VNbTiN3 (Imm2) by r2SCAN+rVV10 => theoretical band gap 0.00 eV
FeCa3N3 (P63/m), ε_biax = +1% in the (0001) plane by AM05 => theoretical band gap 0.00 eV
Fe2P-type Pd2Ge by WC => theoretical band gap 0.00 eV
titanium dioxide (P3121), under uniaxial strain of +1.5% in the [0001] direction by revPBE => theoretical band gap 3.38 eV [measured: unstrained TiO2 (phase not stated): band gap 3.2 eV]
Y-123 (Cu3Ba2YO7), ε_biax = -3% in the (010) plane by r2SCAN+rVV10 => theoretical band gap 0.00 eV
Na2CuBiF6 (P4/mmm) by DFT-PBE => theoretical band gap 0.00 eV
ordered Cd0.5Zn0.5S (P63mc) by HSE06@PBE => theoretical band gap 2.26 eV
ordered Sb2Se0.5Te2.5, two-dimensional crystal by GLLB-SC => theoretical band gap 1.04 eV
HfTi3Si4 (P21/m), -2.25% uniaxial strain along [100] by DFT-r2SCAN => theoretical band gap 0.00 eV
Ni6PtMn (P4/mmm), under an applied pressure of 5 GPa by DFT-PBE => theoretical band gap 0.00 eV
ordered In1.5Ga0.5O3 (R3), under biaxial strain of -3% in the (0001) plane, other dimensions fixed by HSE06@PBE => theoretical band gap 3.10 eV
LT-PtTiGe, ε_biax = -0.8% in the (001) plane by DFT-HSE06 => theoretical band gap 1.64 eV
B1 lead sulfide, under biaxial strain of +1% in the (001) plane, other dimensions fixed by GW (G0W0 from PBE) => theoretical band gap 0.88 eV [measured: unstrained PbS (Fm-3m): band gap 0.41 eV (direct)]
ZB gallium arsenide, under biaxial strain of +2% in the (110) plane, other dimensions fixed by TASK => theoretical band gap 1.17 eV [measured: unstrained GaAs (F-43m): band gap 1.43 eV (bulk)]
ordered AlP0.25As0.5Sb0.25 (Pmm2) by DFT (LDA) => theoretical band gap 0.63 eV
Ge5Si3 (Cm), -3% uniaxial strain along [010] by mBJ (remark: doubtful: the k-points may have missed a band edge, or a crossing of bands) => theoretical band gap 0.55 eV
FePt3 (Pm-3m), lattice fixed to that of Ni3Fe by MS2 => theoretical band gap 0.00 eV
ZnLi2O4 (I41/amd) by HSEsol => theoretical band gap 0.00 eV
strontium hydride fluoride (F-43m) by HSE06@PBE => theoretical band gap 5.84 eV
tin dioxide (P213) by DFT (LDA) => theoretical band gap 2.13 eV [measured: SnO2 (rutile, P42/mnm): band gap 3.54 eV (298 K, direct)]
B1 potassium fluoride by PBE0@PBE => theoretical band gap 9.18 eV [measured: band gap 10.8 eV]
cubic cesium lead bromide (Pm-3m) by HSE06@PBE => theoretical band gap 2.38 eV
Na3SI (Pm-3m), relaxed from the R32 structure by r2SCAN+D3(BJ) => theoretical band gap 3.20 eV
rutile GeO2 (P42/mnm) by GW (G0W0 from LDA) => theoretical band gap 3.08 eV [measured: band gap 4.6 eV (rutile)]